suolunite (Ca2Si2O5(OH)2·H2O) (Fdd2): theory against experiment

Volume: calculated: DFT-r2SCAN 10.25 Å³/atom; the RPA on the volume (on r2SCAN's orbitals) 10.34 Å³/atom; r2SCAN+rVV10 10.08 Å³/atom | measured: 10.29 Å³/atom (diffraction)
Density: calculated: r2SCAN+rVV10 2.76 g/cm³; DFT-r2SCAN 2.72 g/cm³; derived from the RPA on the volume (on r2SCAN's orbitals) 2.692 g/cm³ | measured: 2.683 g/cm³ (suolunite); 2.69 g/cm³ (suolunite, calculated from X-ray cell)